According to GGA-PBEsol, Ga4AlP4As in Imm2 has a static dielectric constant κ of 13. According to PBE+D3(BJ), selenium disulfide (SeS2) in #5 has a volume of 24 Å^3/atom. According to r²SCAN, α-tin has a lattice constant a of 6.568 Å. When it is measured, a = 6.49 Å (grey, 293 K). According to rev-vdW-DF2, a two-dimensional (2D) nanosheet of Sb1 Se3 Sr1 in #148 (1 layer) has an ionisation energy of 6.1 eV. According to MS2, a two-dimensional (2D) nanosheet of Ga1 In3 S4 (remark: doubtful: the cell and its end members may not have kept one structure) has an alloy formation energy referenced to the corresponding InS and GaS sheets of 14.91 meV atom⁻¹. At the HSE06@PBE level, a two-dimensional (2D) nanosheet of lead selenide (PbSe) in #63 (2 layers) shows a computed lowest direct bandgap of 1.554 eV. As measured, bulk PbSe (rocksalt, Fm-3m) has a smallest direct gap of 0.29 eV (300 K). At the revPBE level, a Ge1 S2 Sn1(010) slab in #8 (3.9 Å film) shows a conduction band minimum below the vacuum level of 3.5 eV. At the GGA-PBEsol level, a Pd1 Si2 Ti1(010) slab in #11 (7.1 Å film) shows a WF of 4.6 eV. According to HSE06@PBE, 2H-aluminum phosphide has a computed max. energy gap near E_F of 2.770 eV and a computed HOMO-LUMO gap of 2.770 eV. As measured, AlP (zincblende, F-43m) has a band gap of 2.45 eV (298 K, indirect). At the GGA-PBEsol level, lead replacing lithium in O3-lithium cobalt oxide (1 in 7) shows a computed HOMO-LUMO gap of 0.000 eV. According to optB88-vdW, Bi3 S2 Sb1 Se4 in #8 has a volume of 29 Å^3/atom. According to GGA-PBEsol, a B27 titanium monosilicide(100) slab (9.8 Å film) (remark: doubtful: it includes the strain energy of another functional's geometry) has a specific surface energy of 2.5 J/m^2. At the PET-MAD-S 1.6 (machine-learned potential) level, an α-germanium telluride(11-20) slab in #160 (22.9 Å film) shows a specific surface energy of 0.4 J/m^2. According to PBEsol+D3, a neutral indium vacancy defect in Ga3 In1 Se4 in #156 (32-atom cell) (remark: doubtful: the moment doesn't fit the electron count, so bands are partly filled on this k-mesh) has a computed HOMO-LUMO gap of 0.000 eV. According to GGA-PBEsol, Cd1 Te4 Zn3 in #215 (remark: doubtful) has a static dielectric constant κ of 12. According to PBE+D3(BJ), Ba2 H3 N1 Se6 in #189 has a computed bandgap energy of 0.2 eV. According to PBE+D3(BJ), W3MoSe5STe2 in Pm has a hole effective mass (harmonic mean over directions) of 0.992 m₀ and an enthalpy of mixing ΔH_mix from the Pm end members W3MoS6Te2 and W3MoSe6Te2 of 5.647 meV atom⁻¹. According to revPBE+D3(BJ), a tetragonal germanium dioxide(100) slab (6.6 Å film) has a conduction band minimum below the vacuum level of 6.0 eV. According to GGA-PBE, a beta-TaNO(001) slab in #14 (7.7 Å film) has a conduction band minimum below the vacuum level of 4.8 eV. At the DFT-LDA level, an In2 N5 Sc3(100) slab in #12 (18.4 Å film) shows a WF of 5.4 eV. At the GGA-PBE level, a Cu1 S4 Zn1(001) slab in #14 (11.9 Å film) shows an avg. NN distance r_NN of 2.185 Å, a z_max − z_min of the slab's atomic positions of 10.26 Å and a shortest interatomic distance of 2.049 Å. At the GGA-PBE level, a neutral potassium vacancy defect in Au1 K1 Na2 O2 in #58 (24-atom cell) (remark: doubtful) shows a net spin magnetisation per cell of 1 μB. According to GGA-PBEsol, a N1 Nb1 Ta1(11-20) slab in #156 (7.7 Å film) has a density of states within about 0.2 eV of the Fermi energy of 0.623 states/eV per atom. According to GGA-PBE, silicon replacing gallium (6-fold site) in Al1 Ga1 O3 in #8 (1 in 6) has a computed max. energy gap near E_F of 2.985 eV and a computed HOMO-LUMO gap of 0.000 eV. Measurements on Al1 Ga1 O3 (alloy, R-3c) find a band gap of 6.45 eV (film, XPS energy-loss onset). According to GGA-PBEsol, a Ba4 Sr1(100) slab in #87 (5.4 Å film) has a density of states within about 0.2 eV of the Fermi energy of 1.883 states/eV per atom. At the DFT-LDA level, Ge2 S1 Se2 Sn2 Te1 in #6 shows a volume of 24 Å^3/atom. At the PBE0@PBE level, a sheet of CdCl2 in P-4m2 (2 layers) shows a conduction band minimum below the vacuum level of 3.8 eV. According to GGA-PBE, Al2 As2 Ga1 Sb1 in #156 has a ΔH_f of -0.3 eV atom⁻¹. At the optB88-vdW level, As4 Hf1 Mo1 in #8 (remark: doubtful: it includes the strain energy of another functional's geometry) shows a ΔH_f of -0.4 eV atom⁻¹. According to GGA-PBEsol, N substituting for O (next to 1 Hf and 2 Sn) in HfSnO4 in Cmmm (1 in 16) has a net spin magnetisation per cell of 1 μB. According to EAM (force field), Fe2 Ni3 in #12 (remark: without LO-TO splitting) has a highest-frequency Γ mode without LO–TO splitting of 444 1/cm. According to DFT-LDA, MgAu2PbSn2 in R3m (remark: doubtful: it includes the strain energy of another functional's geometry) has a ΔH_f of -0.3 eV atom⁻¹.